Within MACE-MPA-0 (machine-learned potential), PbSi5C6 in P3m1, #156 is found to have a lowest zone-center optical phonon frequency (negative if imaginary) of 76.61 cm^-1.
Within GGA-PBEsol, Na2ZrMoO6 in R3 (remark: doubtful) is found to have a length of lattice vector c of 13.75 Å and a Zr-site bond length averaged over the 6 nearest neighbours of 2.090 Å.
SnGeN2 in R-3m was studied in GGA-PBE, where its volumetric mass density equals 7.161 g cm⁻³, its ⟨d_NN⟩ equals 2.231 Å, its lattice parameter a equals 3.116 Å, its length of lattice vector c equals 18.14 Å and its Sn-site bond length averaged over the 6 nearest neighbours equals 2.668 Å.
Within DFT-LDA, GeGa2Te4 in I-4m2, #119 is found to have a V/N of 26 Å3/atom.
Within GGA-PBEsol, ordered HgS0.5Se0.5 in P3m1, #156 (under biaxial strain of -3.6% in the (0001) plane) is found to have a strain energy per atom of 19.45 meV per atom and an average in-plane stress (tensile positive) of -3.004 GPa.
Within PBE0@PBE, SnGe3O8 in P3m1 is found to have a computed electronic band gap of 4.6 eV.
TiMo3N2 in Imm2 (-1% biaxial strain in the (001) plane) was studied in GGA-PBE, where its V/N equals 12 Å3/atom.
Within r²SCAN, InBBi2 in R3m, #160 (remark: doubtful) is found to have an electronic density of states near the Fermi level (within about 0.2 eV) of 0.491 states/eV per atom.
Within PET-OMat-S (machine-learned potential), Co3Cu in Cmmm, #65 is found to have a bulk modulus of 184 GPa.
palladium in Fm-3m, #225 was studied in DFT-LDA, where its V/N equals 14 Å3/atom. Measurements on Pd (Fm-3m) find a volume of 14.75 Å³/atom (diffraction).
ordered AlSe0.75S0.25 in P3m1, #156 was studied in B3LYP, where its computed electronic band gap equals 2.6 eV.
Within GGA-PBE, SnGeO3 in Cm, #8 (remark: doubtful: the gap is so narrow that the bands may be crossed or inverted) is found to have a computed electronic band gap of 0.1 eV.
InGaAlSb3 in Cm, #8 was studied in r²SCAN, where its electron effective mass m* equals 0.04 m_e.
4H-SiC in P63mc (-2.4% uniaxial strain along [0001]) was studied in Tersoff (force field), where its V/N equals 10 Å3/atom. As measured, unstrained SiC (R3m) has a volume of 10.34 Å³/atom (diffraction).
Within DFT-LDA, paraelectric lead bismuth niobate is found to have a computed electronic band gap of 1.2 eV. Measurements on PbBi2Nb2O9 (Aurivillius, Cmc21) find a band gap of 2.88 eV (undoped, single-phase).
Within r²SCAN, Pt5InPb in P4/mmm, #123 is found to have an electronic density of states near the Fermi level (within about 0.2 eV) of 0.425 states/eV per atom.